Simulation summary

We ran GGA-PBEsol on FeCoAl2 (space group Fm-3m) (P = 15 GPa) and found that its bulk elastic modulus is 256 GPa.
When PbSi5 (space group C2/m) is calculated with HSE06, the volume is 22.8 Å³/atom.
When barium yttrium oxide (space group Fd-3m) is calculated with r²SCAN (remark: without LO-TO splitting), the highest optical phonon frequency at Γ is 565 cm^-1.
We ran MACE-MPA-0 (machine-learned potential) on BaAlBSnO6 (space group R3) and found that its volume is 14.6 Å³/atom.
We ran TM on α-Ti (space group P63/mmc) (-1.2% biaxial strain in the (10-10) plane) and found that its volume is 16.9 Å³/atom. Experimentally, unstrained Ti (P63/mmc) has a volume of 17.66 Å³/atom (diffraction).
We ran PET-OMat-S (machine-learned potential) on LaMn2Ga2 (space group I4/mmm) (remark: not the ground state; without LO-TO splitting) and found that its highest optical phonon frequency at Γ is 214 cm^-1.
We ran PET-OMAD-S (machine-learned potential) on rhombohedral lanthanum aluminium oxide (space group R-3c) (-1.6% uniaxial strain parallel to [0001]) and found that its mean κ_lat (T = 300 K) is 7.735 W/mK, its lattice contribution to the thermal conductivity normal to the c axis at 300 K is 6.938 W/mK, its c-axis lattice thermal conductivity at 300 K is 9.329 W/mK and its Tr(κ_L)/3 at 300 K with zero isotopic mass variance is 7.740 W/mK. As measured, unstrained LaAlO3 (R-3c) has a thermal conductivity of 0.32 W/(cm K) (single crystal, substrate at superconducting YBCO bolometer operating temperature).
When MgZr2O5 (space group Cmcm) is calculated with r²SCAN (remark: without LO-TO splitting), the highest optical phonon frequency at Γ is 728 cm^-1.
We ran SevenNet-0 (machine-learned potential) on Cs3AgTe (space group P63/m) (-0.5% uniaxial strain along [0001]) (remark: without LO-TO splitting) and found that its highest optical phonon frequency at Γ is 185 cm^-1.
We ran r²SCAN+rVV10 on tetragonal barium tungsten oxide ([110]–[001] shear strain: +1.2%) and found that its computed band gap E_g is 5.22 eV.
We ran GGA-PBEsol on ScTlS2 (space group R-3m) and found that its volume is 22.3 Å³/atom.
When CaAg2Se2 (space group I4/mmm) (constrained to the SrAg2Se2 lattice) is calculated with GGA-PBEsol (remark: doubtful: the gap is so narrow that the bands may be crossed or inverted), the computed band gap E_g is 0.05 eV.
We ran LDA on ScGe (space group Cmcm) (+0.8% biaxial strain in the (001) plane) and found that its computed band gap E_g is 0.00 eV.
When Sn5MgS4Te2 (space group P3m1) (constrained to the Cd5MgS4Te2 lattice) is calculated with GGA-PBEsol, the frequency of the lowest Γ-point optical mode (negative values denote imaginary frequencies) is -26.29 cm^-1.
We ran PET-OMAD-S (machine-learned potential) on Pb6Se3TeS2 (space group C2/m) and found that its volume is 28.4 Å³/atom.
When SnSiO4 (space group Cmmm) (at 5 GPa) is calculated with GW (G0W0@HSE06), the computed direct band gap is 5.408 eV.